First-principles data

formula & symmetry & method & result & experiment \\
\hline
orthorhombic lithium indium disulfide & - & DFT (r2SCAN) & average volume per atom 22.9 Å³/atom & volume 22.43 Å³/atom (diffraction) \\
Sc5P4S & I4/m & DFT (r2SCAN) & formation enthalpy -1.83 eV atom⁻¹ & - \\